First-principles data

- AlN (space group F-43m): DFT (LDA) E_f -1.68 eV/atom; vs experimental value: AlN (hexagonal, P63mc): formation enthalpy -318 kJ/mol (298 K)
- enargite-type Cu₃PS₄: AM05 theoretical direct gap Eg^dir 1.15 eV
- NaCl-type HoN: RPBE cell volume per atom 14.8 Å³ per atom; vs experimental value: volume 14.44 Å³/atom (diffraction)
- La₃CuGeSe₇ (space group P6₃): r²SCAN0 cell parameter a 10.769 angstrom, c 6.166 angstrom; vs experimental value: a = 10.62 Å (hexagonal)
- NaLiHSiB₃O₈ (space group P2₁/c): BLYP E_f -2.43 eV/atom
- AgPd(IO₃)₃ (space group P1̄): r²SCAN0 cell parameter a 7.411 angstrom, b 8.030 angstrom, c 8.495 angstrom, angle between the b and c axes 63.18 °, unit-cell angle β 77.09 °, unit-cell parameter γ 82.76 °
- chalcopyrite AgInTe₂: DFT-r2SCAN E_f -0.38 eV/atom; vs experimental value: formation enthalpy -123 kJ/mol
- cubic InP (space group F4̄3m): revPBE+D3 elastic constant C33 91.7 GPa, elastic constant C44 41.7 GPa, elastic constant C66 41.7 GPa; vs experimental value: C44 46 GPa (cubic ZnS structure)
- orthorhombic perovskite SrHfO₃ (space group Pnma): optB88-vdW cell volume per atom 13.8 Å³ per atom
- Cs₂CdGe₃S₈ (space group P2₁2₁2₁), geometry from r2SCAN plus rVV10 nonlocal correlation: mBJ theoretical band gap 3.31 eV; vs experimental value: band gap 3.38 eV (orthorhombic)
- rock salt CsH (space group Fm3̄m): BEEF-vdW cell parameter a 6.523 angstrom; vs experimental value: a = 6.38 Å (NaCl type (B1))
- Eu₂ZnGe₂OS₆ (space group P4̄2₁m): DFT-PBE E_f -1.23 eV/atom
- Ti₂CS (space group P6₃/mmc): optB86b-vdW elastic constant C33 366 GPa, elastic constant C44 170 GPa, elastic constant C66 121 GPa
- K2Si2O5 (space group Cc): DFT-HSE06 cell parameter a 16.674 angstrom, b 11.294 angstrom, c 10.032 angstrom, unit-cell angle β 116.68 °
- skutterudite LaRu₄P₁₂: RPBE net magnetization 0.00 μB/atom
- tetragonal BiOI (space group P4/nmm), geometry from r2SCAN plus rVV10 nonlocal correlation: HSE06 with spin-orbit coupling theoretical direct gap Eg^dir 1.96 eV; vs experimental value: smallest direct gap 1.94 eV (298 K, optical absorption)